Simulation summary

GW (G0W0@PBE) run on rock-salt NaBr in Fm-3m, +4.5% biaxial strain in the (001) plane, other dimensions held finished: computed direct band gap = 6.296 eV; vs experiment: unstrained NaBr (NaCl structure, Fm-3m): band gap = 7.5 eV
HSE06@PBE run on Ba2PbWO6 in I4/m, #87, on the lattice of Ba2CaWO6 finished: computed band gap E_g = 2.69 eV
DFT (PBE) run on Y2ScNbO7 in Cm, #8, -2.4% biaxial strain in the (010) plane finished: E(ε) − E(0) = 9.713 meV atom⁻¹, average of the two in-plane principal stresses (tension taken as positive) = -3.926 GPa
DFT (PBEsol) run on MoGeSi in I4mm, #107, +1% biaxial strain in the (001) plane finished: volume per atom = 14.3 Å³/atom
PET-OMAD-S (machine-learned potential) run on Sc2Te3 in R-3m (remark: doubtful: it includes the strain energy of another functional's geometry) finished: E_f = -1.20 eV per atom
GFN1-xTB (tight binding) run on In2PAs in R3m, +3% uniaxial strain along [11-20] finished: E(ε) − E(0) = 4.051 meV atom⁻¹, stress along the uniaxial loading direction (positive for tension) = 1.600 GPa
WC run on GdAuIn in P-62m, #189 (remark: doubtful) finished: electronic DOS in a window of about ±0.2 eV centered on the Fermi energy = 0.530 states/eV per atom, spin polarisation in the vicinity of the Fermi level = -27.77 %
DFT (PBE) run on TiNbCrN3 in Imm2, #44 finished: electronic DOS in a window of about ±0.2 eV centered on the Fermi energy = 0.503 states/eV per atom, spin polarisation in the vicinity of the Fermi level = 6.33 %, largest on-site spin moment = 2.252 Bohr magnetons
DFT (r2SCAN) run on La3NbO7 in Cmcm, #63, -2.4% uniaxial strain along [100] finished: largest O–ligand distance in the first coordination shell = 2.429 Å, strain averaged over the two transverse directions = 0.953 %
PET-OMAD-S (machine-learned potential) run on TiSiC2 in R3m finished: elastic modulus C44 = 35.50 GPa
PET-MAD-S 1.6 (machine-learned potential) run on ordered PbS0.5Se0.5 in R-3m, #166, -1.5% biaxial strain in the (0001) plane finished: volume per atom = 27.8 Å³/atom
PET-OMat-S (machine-learned potential) run on Sc2YAlN4 in Cm, #8 finished: bulk modulus = 167 GPa
DFT (PBEsol) run on Hf2Nb3C2N3 in C2/m, #12, +4.5% shear strain between [010] and [100] finished: average nearest-neighbor distance ⟨d_NN⟩ = 2.165 Å, smallest first-neighbour distance of hafnium = 2.181 Å, largest Hf–ligand distance in the first coordination shell = 2.301 Å
DFT (LDA) run on Mg2PbSbBr3 in P4/mmm, #123 finished: density = 5.173 g cm⁻³, average nearest-neighbor distance ⟨d_NN⟩ = 2.881 Å, a = 5.762 Å, cell length c = 5.968 Å, ⟨d_NN⟩ (Sb site, 6-fold coordination) = 2.915 Å
DFT (PBEsol) run on Ruddlesden-Popper Sr2TiO4 in I4/mmm, #139, at 5 GPa finished: relative volume variation = -3.287 %
PET-OMat-S (machine-learned potential) run on SrNb2O6 in P4/mmm, #123 finished: volume per atom = 14.3 Å³/atom; vs experiment: SrNb2O6 (P21/c): volume = 13.18 Å³/atom (diffraction)
DFT (PBE) run on PSe2F in Amm2, #38 finished: volume per atom = 28.2 Å³/atom
DFT (PBEsol) run on FeF2 in P4_2/mnm, #136 (remark: not the ground state; doubtful: differences from other cells or methods may come from unequal k-meshes, smearings or other settings) finished: bulk modulus = 112 GPa; vs experiment: bulk modulus = 100 GPa (rutile, single crystal, 298 K, isothermal, high-pressure X-ray diffraction)
PET-OMat-S (machine-learned potential) run on CrTiCN in P4/mmm (remark: not the ground state) finished: elastic modulus C44 = 111.5 GPa, ν_VRH = 0.241, aggregate compressional wave velocity V_P = 8.320 km/s, polycrystalline transverse sound velocity = 4.861 km/s, θ_D^el = 757.4 K
MACE-MPA-0 (machine-learned potential) run on KLaZr2O6 in Pmm2, #25 (remark: without LO-TO splitting) finished: ω_max(Γ) = 749 cm^-1
PBE+D4 run on Cd5ZnS3Se3 in P3m1, #156, +0.5% biaxial strain in the (0001) plane finished: E(ε) − E(0) = 0.352 meV atom⁻¹, average of the two in-plane principal stresses (tension taken as positive) = 0.405 GPa
PBE+D3(BJ) run on TaSbCl in P3m1, #156, at 2 GPa finished: a = 3.128 Å, cell length c = 7.323 Å, density = 9.051 g cm⁻³, average nearest-neighbor distance ⟨d_NN⟩ = 2.661 Å, smallest first-neighbour distance of antimony = 2.952 Å, largest Sb–ligand distance in the first coordination shell = 3.128 Å
MACE-MPA-0+D3(BJ) (machine-learned potential) run on BaSnHfTiO6 in F-43m finished: volume per atom = 13.4 Å³/atom
DFT (PBEsol) run on ZrNi4Zn in F-43m, #216, +1.6% biaxial strain in the (110) plane, other dimensions held finished: average nearest-neighbor distance ⟨d_NN⟩ = 2.501 Å, smallest first-neighbour distance of nickel = 2.347 Å, largest Ni–ligand distance in the first coordination shell = 2.420 Å
vdW-DF-C09 run on Ag2CuSn in P3m1, #156 (remark: doubtful) finished: mean carrier speed at the Fermi energy = 10.35 10⁵ m/s
DFT (r2SCAN) run on SnPbZrRuO6 in Imm2, #44 finished: computed band gap E_g = 0.00 eV
PET-OMat-S (machine-learned potential) run on La3Ir2 in R-3, #148 finished: volume per atom = 26.9 Å³/atom
DFT (PBE) run on orthorhombic NiGe, -1.5% uniaxial strain along [100] finished: largest Ge–ligand distance in the first coordination shell = 2.523 Å, strain averaged over the two transverse directions = 0.563 %
MACE-MPA-0 (machine-learned potential) run on InGaNSb in R3m, #160 finished: bulk modulus = 55 GPa
DFT (PBEsol) run on NiAs-type TiAs finished: a = 3.612 Å, cell length c = 6.067 Å, density = 5.950 g cm⁻³, average nearest-neighbor distance ⟨d_NN⟩ = 2.578 Å, smallest first-neighbour distance of arsenic = 2.578 Å, largest As–ligand distance in the first coordination shell = 2.578 Å; vs experiment: a = 3.63, c = 6.14 Å (B8)
PET-OMat-S (machine-learned potential) run on In8N5As3 in Pm, #6 finished: lowest optical phonon frequency at Γ (imaginary shown as negative) = 38.41 cm^-1
DFT (LDA) run on BaIn4Ge3 in P4/mmm, #123 finished: volume per atom = 25.5 Å³/atom